We ran PET-OMAD-S (machine-learned potential) on ScH3 [R-3c] (at 10 GPa) and found that its atomic volume is 8.1 A^3/atom. We ran DFT (r2SCAN) on LaRh₆Ge₄ [P6̄m2, hexagonal] and found that its atomic volume is 15.8 A^3/atom. When ScRhCoSi2 [I-4m2] is calculated with DFT (PBEsol) (remark: doubtful: it relaxed to a cell whose proportions differ from the given one's by over 8%), the atomic volume is 14.3 A^3/atom. We ran DFT (r2SCAN) on BiTe [Fm3̄m, cubic] and found that its atomic volume is 33.9 A^3/atom. When it is measured, the volume is 33.85 Å³/atom (diffraction). When Ge₅SSe₂Te₂ [R3̄m, rhombohedral] is calculated with DFT (r2SCAN), the atomic volume is 23.3 A^3/atom. When Ta₂NbMo₃ [P4/mmm, tetragonal] is calculated with DFT (PBEsol), the atomic volume is 16.3 A^3/atom. We ran DFT (PBEsol) on Ca₈Bi₃PO₂ [Amm2, orthorhombic] and found that its atomic volume is 24.8 A^3/atom. When SrNiPdSn₂ [P4/nmm, tetragonal] is calculated with DFT (PBEsol), the atomic volume is 21.6 A^3/atom. When Ni₅PtAl₂ [I4/mmm, tetragonal] is calculated with EAM (force field), the atomic volume is 12.4 A^3/atom. We ran r2SCAN+D4 on SrAg2SiTe4 [I222] and found that its atomic volume is 30.4 A^3/atom. When Ba₂TlNbO₆ [R3̄, rhombohedral] is calculated with DFT (r2SCAN), the atomic volume is 15.0 A^3/atom. When WFe3Si2 [P4/mmm] (at 3 GPa) is calculated with DFT (r2SCAN), the atomic volume is 11.0 A^3/atom. When VFe [Imma] is calculated with SevenNet-0 (machine-learned potential), the atomic volume is 11.8 A^3/atom. In the lab, VFe (Pm-3m) shows a volume of 12.32 Å³/atom (diffraction). When Ru2NiPdSi2 [P4/mmm] is calculated with DFT (PBEsol), the atomic volume is 12.6 A^3/atom. When RbSnBi [P6₃mc, hexagonal] is calculated with DFT (r2SCAN), the atomic volume is 41.2 A^3/atom. When MgPd₄Zn₃ [P4/mmm, tetragonal] is calculated with hybrid DFT (HSE06), the atomic volume is 14.5 A^3/atom. We ran DFT (PBEsol) on Ti₄Mn₃Pd [P4/mmm, tetragonal] (+1.6% uniaxial strain along [110]) and found that its atomic volume is 13.4 A^3/atom. When PbCd₅S₆ [P3m1, trigonal] is calculated with DFT (PBEsol), the atomic volume is 26.2 A^3/atom. We ran CHGNet 0.3.0 (machine-learned potential) on CeRh₃B [Pm3̄m, cubic] and found that its atomic volume is 15.3 A^3/atom. Experiment gives CeRh3B (Pm-3m) a volume of 14.56 Å³/atom (diffraction). When InGaAlAs₃ [I4mm, tetragonal] is calculated with r2SCAN-L, the atomic volume is 21.8 A^3/atom. We ran DFT (r2SCAN) on BaLa₅O₈ [I4̄, tetragonal] and found that its atomic volume is 15.9 A^3/atom. We ran DFT (PBEsol) on Fe₂Pt₃Co₇ [C2/m, monoclinic] and found that its atomic volume is 11.9 A^3/atom. We ran DFT (PBEsol) on YbI₂ [Pnma, orthorhombic] and found that its atomic volume is 36.0 A^3/atom. When Sc2InGaO6 [R-3] (R-3 order with 33% unlike pairs) is calculated with DFT (PBEsol), the atomic volume is 12.3 A^3/atom. We ran DFT (r2SCAN) on Ti₇P₃ [P6₃mc, hexagonal] and found that its atomic volume is 15.2 A^3/atom. When Ta5Nb3N6 [C2/m] is calculated with hybrid DFT (HSE06), the atomic volume is 11.6 A^3/atom. We ran DFT (r2SCAN) on Hf₂FePdP₂ [P4̄m2, tetragonal] and found that its atomic volume is 16.4 A^3/atom. When D022 NbPd₃ (+1.2% biaxial strain in the (001) plane) is calculated with DFT (r2SCAN), the atomic volume is 15.5 A^3/atom. When unstrained NbPd3 (I4/mmm) is measured, the volume is 14.90 Å³/atom (diffraction). We ran DFT (PBEsol) on Mg₂OsGa₃ [R3̄m, rhombohedral] and found that its atomic volume is 16.3 A^3/atom. We ran HSE06+D3 on C₁₀H₆Te₂ [P1̄, triclinic] and found that its atomic volume is 13.2 A^3/atom. In the lab, it shows a volume of 13.11 Å³/atom (298 K, diffraction). We ran DFT (r2SCAN) on CaAu₃Ga [I4mm, tetragonal] and found that its atomic volume is 20.8 A^3/atom. Measurements on CaAu3Ga (Pa-3) find a volume of 18.77 Å³/atom (273 K, diffraction). We ran r2SCAN+rVV10 on GeBi2Te4 [R-3m] and found that its atomic volume is 32.5 A^3/atom. Experiment gives it a volume of 29.61 Å³/atom (diffraction).